| formula | space group | system | method | result | observed |
|---|---|---|---|---|---|
| Cu₄ZnCdAl₂Te₈ | No. 38 | (001) in-plane biaxial strain of -1% | DFT-r2SCAN | mean atomic volume 27.6 A^3/atom | - |
| SnZnSSe | P3m1 | - | LAK | directionally averaged hole effective mass (harmonic mean) 0.449 m_0 | - |
| Hg₂Be₄SeTe₅ | No. 156 | - | BEEF-vdW | formation energy per atom -0.17 eV atom⁻¹ | - |
| FeC₄O₄ | No. 72 | +1% [100] uniaxial strain | r2SCAN+rVV10 | mean atomic volume 13.7 A^3/atom | - |
| V₃HgN₂ | No. 194 | - | DFT-PBEsol | mean atomic volume 11.2 A^3/atom | - |
| Mg₂BeCd₃Te₆ | No. 156 | - | PET-OMat-S (machine-learned potential) | bulk modulus B0 37 GPa | - |
| carbon ditelluride (CTe₂) | No. 60 | 1.5 GPa | r2SCAN+D3(BJ) | CBM effective mass 0.48 m_0 | - |
| Ba₂CoZnO₂S₂ | No. 156 | - | LAK | maximum spin magnetic moment on a single atom 2.551 μ_B | - |
| silicon carbide (SiC) | No. 156 | - | DFT-HSE06 | theoretical min. direct gap 3.899 eV; median photon energy hν for optical transitions 8.889 eV | SiC (cubic, F-43m): smallest direct gap = 6.0 eV (300 K) |
| PbGe₁₄Si | No. 156 | - | GFN1-xTB (tight binding) | mean atomic volume 25.1 A^3/atom | - |
| Cs2TiClBr5 | I4mm | - | vdW-DF-cx | mean atomic volume 32.2 A^3/atom | - |
| Bi3O4Br | P4/mmm | - | DFT-PBEsol | mean atomic volume 17.8 A^3/atom | Bi3O4Br (Pnna): volume = 19.23 Å³/atom (diffraction) |